First-principles data

1. Mo2Se3Te [P3m1], -2.4% biaxial strain in the (0001) plane: DFT (PBE) directional harmonic mean hole mass ⟨1/m$_{h}$*⟩⁻¹ 1.873 mₑ
2. NiCuZn2 [Pmmm], +1.2% biaxial strain in the (010) plane: vdW-DF-cx lowest q = 0 optical phonon frequency ν$_{opt}$ (minus sign if imaginary) 146.7 cm⁻¹
3. Si5Ge7 [C2]: PET-OMat-S (machine-learned potential) (remark: without LO-TO splitting) highest optical phonon frequency at Γ 433 cm⁻¹
4. CdCaGeP$_{2}$ [P6$_{3}$mc, no. 186]: DFT (r2SCAN) lowest q = 0 optical phonon frequency ν$_{opt}$ (minus sign if imaginary) 36.33 cm⁻¹
5. 1T-SnSSe: DFT (LDA) (remark: doubtful: it includes the strain energy of another functional's geometry) heat of formation -0.40 eV/atom
6. InBP2 [P-4m2]: DFT (PBE) G$_{VRH}$ 54.80 GPa, Hill-averaged Young's modulus 137.4 GPa, c$_{11}$ 169.8 GPa, c$_{12}$ 32.01 GPa, c$_{13}$ 61.87 GPa
7. Ga$_{2}$In$_{2}$Sb$_{3}$F$_{3}$ [R3, no. 146]: PET-MAD-S 1.6 (machine-learned potential) c$_{11}$ 41.01 GPa, c$_{12}$ 43.40 GPa, c$_{13}$ 28.28 GPa, c$_{33}$ 38.21 GPa, c$_{44}$ 7.98 GPa
8. Co$_{2}$Ca$_{4}$O$_{7}$ [Cmce, no. 64]: PBE+U heat of formation -2.49 eV/atom
9. AlIn$_{4}$PAs$_{4}$ [Cm, no. 8], under biaxial strain of -2% in the (010) plane: DFT (r2SCAN) directional harmonic mean hole mass ⟨1/m$_{h}$*⟩⁻¹ 0.138 mₑ, E$_{strained}$ − E$_{unstrained}$ 8.543 meV per atom, ⟨σ$_{∥}$⟩ (tension positive) -2.588 GPa
10. 3R-WS$_{2}$: GFN1-xTB (tight binding) (remark: doubtful: it relaxed to a cell whose proportions differ from the given one's by over 8%) c$_{33}$ 75.85 GPa, c$_{44}$ 14.44 GPa, polycrystalline Poisson's ratio ν (Hill average) 0.243
11. Se [P3$_{1}$21, no. 152], +1.5% [11-20]/[1-100] shear strain: PBE+D3 computed band gap E$_{g}$ 0.56 eV; vs experiment: unstrained Se (grey (trigonal), P3121): band gap 1.8 eV
12. GaInN$_{2}$ [P-4m2, no. 115]: DFT (LDA) Debye temperature from elastic constants 458.4 K
13. BN [P-6m2, no. 187]: GW (G0W0 from PBE) computed band gap E$_{g}$ 5.95 eV; vs experiment: optical gap 6.04 eV (deep-UV cryogenic micro-photoluminescence of the exciton)
14. Pt$_{4}$GeSi$_{3}$ [P2$_{1}$/m, no. 11], pressure: 10 GPa: DFT (r2SCAN) cell volume per atom 14.2 Å3/atom
15. AlScO$_{3}$ [R3c, no. 161], under biaxial strain of +1.6% in the (0001) plane: DFT (PBEsol) computed E$_{g}$ (direct) 4.753 eV
16. Ni$_{9}$Fe$_{2}$Mn [P-3m1, no. 164]: PET-OMat-S (machine-learned potential) lowest q = 0 optical phonon frequency ν$_{opt}$ (minus sign if imaginary) 122.8 cm⁻¹